crystal & space group & case & method & remark & result & measured \\
\hline
t-hafnium oxide(100) surface & - & 3.6 Å film & rev-vdW-DF2 & - & conduction band minimum below the vacuum level 2.50 eV & HfO2 (phase not stated): electron affinity 2.7 eV \\
tetragonal Ag2 Li3(110) surface & P4/mmm, no. 123 & 4.5 Å film & r2SCAN & doubtful & DOS near E_F (about ±0.2 eV) 0.292 states/eV per atom & - \\
tetragonal Ni2 Si2 Y1(100) surface & I4/mmm, no. 139 & 7.9 Å film & PW91 & - & E_vac − E_F 4.22 eV & - \\
scheelite-type lead tungstate & - & - & rev-vdW-DF2 & - & calculated band-gap energy 3.16 eV & band gap 4.7 eV (thermoluminescence and photocurrent) \\
rhombohedral Bi2 Ge1 Te4 & R-3m, no. 166 & freestanding sheet, 2 layers & HSE03 & - & conduction band minimum below the vacuum level 4.20 eV & - \\
LaLuO3 & P21/m & - & PBEsol & - & a 5.798 Å; lattice parameter b 3.729 Å; cell length c 6.566 Å; D_calc 8.466 g/cc; mean nearest-neighbour (NN) spacing 2.238 Å; β (conventional cell) 90.70 deg & - \\
monoclinic Ge1 N4 Sn2 & P2₁/m, no. 11 & - & PBEsol & - & a 8.523 Å; lattice parameter b 3.309 Å; cell length c 8.610 Å; D_calc 5.727 g/cc; mean nearest-neighbour (NN) spacing 1.923 Å; β (conventional cell) 119.1 deg & - \\
tetragonal barium tellurate (BaTeO₄) & I4₁/a, no. 88 & - & revPBE & doubtful & hole effective mass (harmonic mean over directions) 3.229 m_e & - \\
trigonal C2 Mo1 Si1 & P3m1, no. 156 & Ga_Si (site 1 of 2), 25% Ga & r2SCAN & - & DOS near E_F (about ±0.4 eV) 0.416 states/eV per atom & - \\
hafnon (hafnium silicate) & - & (110) face, 4.7 Å film & PBE & - & ionization potential (IP) 7.88 eV & - \\
orthorhombic Ge1 Ir1 Pt1 Si1 & Pmn2₁, no. 31 & - & PBEsol & - & a 3.599 Å; lattice parameter b 5.501 Å; cell length c 6.095 Å; D_calc 13.43 g/cc; mean nearest-neighbour (NN) spacing 2.437 Å; minimum atomic pair distance r_min 2.422 Å & - \\
monoclinic As1 P1 S6 V2 & Cm, no. 8 & freestanding sheet, 2 layers & PBE+D3(BJ) & - & DOS near E_F (about ±0.2 eV) 0.520 states/eV per atom; spin polarization near the Fermi level 99.90 %; maximum site-projected spin moment 1.803 μ_B & - \\
tetragonal Mo2 W3 & I4/mmm, no. 139 & Ta_Mo, 1 in 10 & PBE & doubtful: it includes the strain energy of another functional's geometry & ΔE_sub -0.56 eV & - \\
ZnGePAs & R3m & (11-20) surface, 7.8 Å film & PET-OMAD-S (machine-learned potential) & - & E_surf 0.70 J m⁻² & - \\
alpha-gallium oxide(0001) surface & R-3c, no. 167 & 6.8 Å film & rSCAN & - & ionization potential (IP) 7.56 eV & - \\
cubic Au1 Cd1 Mg2(110) surface & Fm-3m, no. 225 & 9.4 Å film & PBEsol & - & E_vac − E_F 4.12 eV & - \\
rock-salt magnesium selenide(110) surface & Fm-3m, no. 225 & 9.7 Å film & PBE & - & E_surf 0.74 J m⁻² & - \\
monoclinic Cd1 Mg2 O6 Zn3 & Cm, no. 8 & - & r2SCAN & - & average bond length from Zn to its 4 closest atoms 1.984 Å; average bond length from Cd to its 4 closest atoms 2.154 Å & - \\
trigonal Se7 Te1 W4 & P3m1, no. 156 & neutral Va_W (site 3 of 4), 36-atom cell & r2SCAN+rVV10 & doubtful: the moment doesn't fit the electron count, so bands are partly filled on this k-mesh & calculated energy gap between occupied and unoccupied states 0.000 eV & - \\
1T-hafnium diselenide & P-3m1, no. 164 & freestanding sheet, 4 layers & PBE+D3(BJ) & - & ionization potential (IP) 5.43 eV & - \\
rhombohedral Ga1 Sb1 Se2 Te1 & R3m, no. 160 & freestanding sheet, 2 layers & PBE+D4 & doubtful & E_vac − E_F 4.25 eV & - \\
L12-ordered Cu₃Ag & - & neutral Cu_Ag, 32-atom cell, Ag-rich & PET-OMAD-S (machine-learned potential) & - & formation enthalpy -0.30 eV & - \\
orthorhombic Ni1 Pt1 Si2(010) surface & Pmc2₁, no. 26 & 11.7 Å film & SevenNet-0 (machine-learned potential) & - & E_surf 1.61 J m⁻² & - \\
niccolite (nickel arsenide) & - & (11-20) face, 5.4 Å film & PET-OMAD-S (machine-learned potential) & - & E_surf 1.17 J m⁻² & - \\
gallium antimonide (GaSb) & - & neutral Va_Sb, 32-atom cell & PBEsol & - & mean radial displacement of the defect's first coordination shell (positive outward) -0.710 Å; maximum atomic displacement in the host lattice 0.710 Å & - \\
orthorhombic Ge1 Se1 Sn1 Te1 & Pmc2₁, no. 26 & freestanding sheet, 2 layers & r2SCAN & doubtful & conduction band minimum below the vacuum level 3.45 eV & - \\
TiV3Mn4B4 & Amm2 & - & SevenNet-l3i5 (machine-learned potential) & - & G_VRH 120.1 GPa; Hill-averaged Young's modulus 312.4 GPa; Γ-point frequency of the computational cell's topmost phonon branch 724.7 cm-1; ν_VRH 0.300; polycrystalline longitudinal elastic wave velocity v_l 7.985 km s⁻¹; isotropic aggregate V_S 4.266 km s⁻¹ & - \\
orthorhombic O4 Si1 Sn1(100) surface & Pmn2₁, no. 31 & 8.9 Å film & PBEsol & - & ionization potential (IP) 6.41 eV & - \\
rhombohedral Li2 O6 W1 Zr1 & R3, no. 146 & N_O (site 1 of 2), 16.7% N & r2SCAN & - & cell spin magnetic moment 1 μ_B; maximum site-projected spin moment 0.284 μ_B & - \\
rhombohedral I4 Pb1 Sn1 & R-3m, no. 166 & Te_I (next to 3 Pb), 6.25% Te & PBE+D3(BJ) & doubtful: the moment doesn't fit the electron count, so bands are partly filled on this k-mesh & cell spin magnetic moment 0.890 μ_B; maximum site-projected spin moment 0.198 μ_B & - \\
R8 germanium(11-20) surface & - & 7.4 Å film, hydrogen-capped & PBEsol & - & surface energy referenced to the bulk and molecular H₂ 0.484 J m⁻² & - \\
Si & Ia-3 & - & PBE & - & mean atomic volume 18.5 Å3/atom & volume 18.26 Å³/atom (diffraction) \\